Formula & Symmetry & Functional & Result & lab value \\
\hline
Cl$_{5}$FeRb$_{2}$ & P4/mmm, No. 123 & r2SCAN+U & density 2.73 g/cm³ & - \\
BiSI & I41md & HSE06 & calculated least direct gap 2.70 eV & BiSI (Pnma): smallest direct gap = 1.63 eV (room-temperature photoluminescence peak) \\